DFT results

crystal, symmetry, case, lab value, method, remark, result
lithium metavanadate (LiVO3), C2/c, -, -, r2SCAN meta-GGA, -, largest spin moment on one atom 0.000 μB
K14Fe2O9, P1, -, -, PBE+U, -, largest spin moment on one atom 4.150 μB
LiFeF4, I41/amd, under an applied pressure of 7.5 GPa, -, DFT (PBE), not the ground state, largest spin moment on one atom 3.827 μB
Mg2FeNi3O8, R-3m, -, -, PBE+U, -, largest spin moment on one atom 4.170 μB
ferrous aluminate (FeAl2O4), I41/amd, -, -, r2SCAN meta-GGA, -, largest spin moment on one atom 3.570 μB
BaPb3V4O12, R-3, -, -, PBE+U, -, largest spin moment on one atom 1.010 μB
Na2MnFeF6, P4/mbm, -, -, r2SCAN meta-GGA, -, largest spin moment on one atom 4.590 μB
LiFeAlF6, P321, -, -, PBE+U, -, largest spin moment on one atom 3.800 μB
CaMn2SbBi, P3m1, -, -, r2SCAN meta-GGA, -, largest spin moment on one atom 3.955 μB
Ce2SnS5, Pbam, biaxially strained by +1% in the (100) plane, "unstrained Ce2SnS5 (Pbam): ordered moment = 1.15 μB (for Ce, in the basal plane, 1.8 K, SQUID magnetometry)", DFT (PBEsol), -, largest spin moment on one atom 0.602 μB
calcite-type iron(II) carbonate, -, in the MnCO3 lattice, "unstrained FeCO3 (calcite type, R-3c): ordered moment = 5 μB (for Fe, neutron diffraction)", r2SCAN meta-GGA, -, largest spin moment on one atom 3.680 μB
Y2Mn2O7, Fd-3m, spins alternating (001) planes, -, LDA+U, -, largest spin moment on one atom 2.943 μB
LiNbO3-type InFeO3, R3c, -, -, LAK, not the ground state, largest spin moment on one atom 4.175 μB
La2MnSiO6, P-1, -, -, DFT (PBE), not the ground state, largest spin moment on one atom 4.042 μB
triphylite (lithium ferrophosphate), -, "under biaxial strain of +1% in the (001) plane, other dimensions fixed", "unstrained LiFePO4 (olivine, orthorhombic, Pnma): ordered moment = 4.09 μB (for Fe, quoted from earlier work)", LAK, -, largest spin moment on one atom 3.681 μB
Sc6Co7Tl16, I4/mmm, -, -, DFT (PBE), -, largest spin moment on one atom 1.510 μB
strontium nickel tungstate (Sr2NiWO6), I4/m, -, "ordered moment = 1.9 μB (tetragonal B-site ordered double perovskite, for Ni, 1.5 K, neutron powder diffraction)", SCAN, -, largest spin moment on one atom 1.685 μB
K3Fe2F7, I4/mmm, -, -, r2SCAN meta-GGA, -, largest spin moment on one atom 3.670 μB
CrF2, P21/c, -, "ordered moment = 3.96 μB (distorted rutile, for Cr)", DFT (PBE), -, largest spin moment on one atom 4.061 μB
MnZn4S5, P3m1, -, -, DFT (PBEsol), -, largest spin moment on one atom 4.181 μB
MnSnO3, R3c, -, -, DFT (PBE), -, largest spin moment on one atom 4.743 μB
rhombohedral bismuth iron oxide, -, "under biaxial strain of +3% in the (0001) plane, other dimensions fixed", "unstrained BiFeO3 (rhombohedrally distorted perovskite, R3c): ordered moment = 4.11 μB (single crystal, for Fe)", DFT (PBEsol), -, "largest spin moment on one atom 3.674 μB; mean in-plane stress, positive in tension 9.148 GPa"
Mg2RuMnO6, P21/c, -, -, r2SCAN meta-GGA, -, largest spin moment on one atom 3.560 μB
iron(III) vanadate (FeVO4), Cmcm, -, "FeVO4 (P-1): ordered moment = 4.51 μB (for Fe, the largest of three sites, along the ellipse's major axis, at 2 K, by neutron diffraction)", PBE+U, -, largest spin moment on one atom 4.310 μB
KMnH3, Pm-3m, FM, -, DFT (PBEsol), -, largest spin moment on one atom 3.144 μB
RbCaNi4As4, P4/mmm, -, -, DFT (PBE), -, largest spin moment on one atom 0.000 μB
SrPbFe4O6, Cmmm, -, -, DFT (PBE), doubtful, largest spin moment on one atom 2.858 μB
cubic elpasolite Rb2KVF6, -, -, -, DFT (PBEsol), doubtful, largest spin moment on one atom 1.497 μB
K2CoMnF7, Imma, -, -, r2SCAN meta-GGA, -, largest spin moment on one atom 4.400 μB
VSnS4, P3m1, -1.5% biaxial strain in the (0001) plane, -, DFT-LDA, -, largest spin moment on one atom 1.092 μB
LiMnPO4, Pnma, -, "ordered moment = 5.2 μB (olivine, for Mn, neutron diffraction)", DFT (PBE), not the ground state, largest spin moment on one atom 4.556 μB
HfCrO2, P321, -, -, DFT (PBEsol), doubtful, largest spin moment on one atom 2.654 μB